Simulation summary

At the DFT (PBEsol) level, Be2Mg3SSe4 in I-4m2 shows a theoretical smallest direct gap of 2.621 eV.
At the GW (G0W0 from HSE06) level, C₈H₁₀N₂O₆ in No. 1 (under 1.5 GPa) shows a theoretical smallest direct gap of 6.482 eV.
According to GW (G0W0 from PBE), ordered Ge₀.₅Si₀.₅O₂ in No. 20 has a theoretical smallest direct gap of 7.448 eV.
In experiments on unstrained MoSe2 (P63/mmc), the smallest direct gap is 1.47 eV (single crystal, optical absorption). According to r2SCAN+D3(BJ), 3R-MoSe₂ (uniaxial [0001] strain of +2%) has a theoretical smallest direct gap of 1.578 eV.
At the DFT (PBEsol) level, Mg2AsN3 in Cmce (on the lattice of Mg2PN3) shows a theoretical smallest direct gap of 2.627 eV.
Experimentally, GaPO4 (P3121) has a band gap of 7.1 eV. At the DFT (LDA) level, CrVO4-type GaPO₄ shows a theoretical smallest direct gap of 3.414 eV.
At the HSE06+D3 level, CSe₂ in No. 205 shows a theoretical smallest direct gap of 3.617 eV, a m_h* (harmonic average over directions) of 1.586 m₀, a shear modulus (VRH average) of 1.54 GPa, a Hill-averaged Young's modulus of 3.94 GPa, a single-crystal elastic constant C11 of 4.32 GPa and a single-crystal elastic constant C12 of 2.31 GPa.
According to DFT (PBEsol), MgAl₂O₄ spinel (uniaxial [111] strain of +0.75%) has a theoretical smallest direct gap of 5.160 eV.